Compound & Symmetry & Functional & Magnetic moment [μB per atom] & experiment \\
\hline
CoAl₂Se₄ & P2₁/m & r2SCAN+rVV10 & 0.0 & - \\
InAlO & P1 & r2SCAN meta-GGA & 0.0 & - \\
Th₂HfZr₃Se₆S₆ & P1 & rev-vdW-DF2 & 0.0 & - \\
Mn₂Ni₂SiAs & P6̄ & r2SCAN meta-GGA & 0.0 & - \\
cubic potassium hexahydridosilicate & - & r2SCAN meta-GGA & 0.0 & - \\
Mg₂ZrO₄ & P4₁22 & r2SCAN meta-GGA & 0.0 & - \\
V₃Mn₂Co & P3̄m1 & r2SCAN meta-GGA & 0.3 & - \\
Fe₆BP₂ & P6̄2m & revTPSS & 1.3 & - \\
BaAg₄O₃ & Pbcm & r2SCAN+rVV10 & 0.0 & - \\
defect chalcopyrite zinc gallium selenide & - & r2SCAN+rVV10 & 0.0 & - \\
Ba₂Ti₂Te₅ & I4/mmm & r2SCAN meta-GGA & 0.0 & - \\
InAlSnO₄ & Pc & r2SCAN meta-GGA & 0.0 & - \\
MnGe & P63/mmc & r2SCAN meta-GGA & 1.5 & MnGe (cubic B20 (FeSi type), P213): saturation moment per atom 1 μB (ceramic, high-field magnetisation) \\
ZrWTe₄ & P1̄ & r2SCAN+rVV10 & 0.0 & - \\
MgCo2O3 & Cmc21 & HSE06 hybrid DFT & 0.0 & - \\
Be₂BO₂(BO₃) & Ima2 & r2SCAN meta-GGA & 0.0 & - \\